ordered GaSe$_{0.5}$S$_{0.5}$, ultrathin sheet / PBE+D3(BJ) (remark: doubtful) / E$_{vac}$ − E$_{VBM}$ 6.2 eV
trigonal C$_2$GePb$_3$ (P3m1, trigonal) / LDA / cell volume per atom 21 Å³ per atom
orthorhombic As$_2$Ga$_4$PSb (Amm2, orthorhombic) / PBE / cell volume per atom 25 Å³ per atom
trigonal BaMgNNa$_2$O$_8$P (P3, trigonal), +3.6% uniaxial strain along [11-20] / rev-vdW-DF2 (remark: doubtful) / harmonic mean of the directional hole effective masses 3.560 mₑ
tetragonal carbon dioxide (P4$_2$/mnm, tetragonal) / r2SCAN / density 2.681 g/cm³ / mean NN distance 1.462 Å / a 5.044 Å / length of lattice vector c 2.142 Å / closest interatomic contact involving carbon 1.462 Å [measured: CO2 (dry ice, Pa-3): density = 1560 kg/m³]
tetragonal aluminum orthoniobate (P$\bar{4}$m2, tetragonal), at 4 GPa / PBE (remark: doubtful) / average electron effective mass 0.73 mₑ
hexagonal yttrium silver oxide YAgO$_2$ (P6$_3$/mmc, hexagonal), +2.4% biaxial strain in the (0001) plane / HSE06@PBE / calculated direct gap E$_g$,dir 4.255 eV
tetragonal AlAs$_2$Br$_2$V (I$\bar{4}$m2, tetragonal) / MACE-MPA-0 (machine-learned potential) / cell volume per atom 23 Å³ per atom
NiGeAs (F-43m) / LDA / density 7.406 g/cm³ / mean NN distance 2.467 Å / a 5.698 Å / mean Ge-site bond distance (CN = 4) 2.467 Å
rhombohedral CdO$_6$Se$_2$Tl$_2$ (R$\bar{3}$m, rhombohedral), on the lattice of K2CdSe2O6 / PW91 / average electron effective mass 0.71 mₑ
HfNbO4 (Cmmm) / SevenNet-0 (machine-learned potential) / formation energy -3.0 eV per atom
β-Sn-type indium monoantimonide, +0.8% biaxial strain in the (001) plane / PBE+D3(BJ) / cell volume per atom 27 Å³ per atom [measured: unstrained InSb (F-43m): volume = 33.98 Å³/atom (diffraction)]
orthorhombic strontium indium manganese oxide Sr$_2$InMnO$_5$ (Ima2, orthorhombic) / PBE+U / formation energy -2.5 eV per atom
hexagonal ordered VS$_{1.5}$Se$_{0.5}$ (P$\bar{6}$m2, hexagonal), P-6m2 order with 15% unlike pairs / PET-OMat-S (machine-learned potential) (remark: doubtful: it includes the strain energy of another functional's geometry) / formation energy -0.8 eV per atom
B2 MgSc / PET-MAD-S 1.6 (machine-learned potential) / cell volume per atom 23 Å³ per atom
rhombohedral scandium indium oxide ScIn$_3$O$_6$ (R3, rhombohedral), +0.8% biaxial strain in the (0001) plane / PBE0 / calculated direct gap E$_g$,dir 4.253 eV
Ag2BaSnS4 (C2/m) / PBEsol / cell volume per atom 22 Å³ per atom [measured: Ag2BaSnS4 (I222): volume = 24.78 Å³/atom (diffraction)]
orthorhombic sodium iron selenide NaFeSe$_2$ (C222$_1$, orthorhombic) / mBJ / largest local spin magnetic moment μ$_{spin}$ 3.399 μB
wurtzite zinc monosulfide (P6$_3$mc, hexagonal), +1% biaxial strain in the (0001) plane / PBE / lowest optical phonon frequency at Γ (imaginary shown as negative) 67.50 1/cm / mean clamped-ion dielectric constant 5.853 [measured: unstrained ZnS (ZnS type): electronic permittivity = 5.07]
tetragonal neodymium oxide bromide (P4/nmm, tetragonal) / HSEsol (remark: not the ground state) / calculated bandgap energy 4.1 eV
rhombohedral scandium gallium oxide ScGaO$_3$ (R3c, rhombohedral) / PBEsol / density 5.109 g/cm³ / mean NN distance 1.959 Å / a 5.165 Å / length of lattice vector c 13.73 Å / mean Ga-site bond distance (CN = 6) 2.020 Å
tetragonal MnNi$_3$Al$_2$ intermetallic (P4/mmm, tetragonal), -1.5% uniaxial strain along [100] / r2SCAN / calculated bandgap energy 0.0 eV
rhombohedral CNTi$_2$ (R$\bar{3}$m, rhombohedral), +4.5% uniaxial strain along [1-100], other dimensions held / PET-MAD-S 1.6 (machine-learned potential) / E$_{strain}$ 28.72 meV atom⁻¹ / uniaxial stress (tension positive) 19.93 GPa
In4GaNSb4 (Cm) / rSCAN / electronic density of states near the Fermi level (within about 0.2 eV) 0.083 states/eV per atom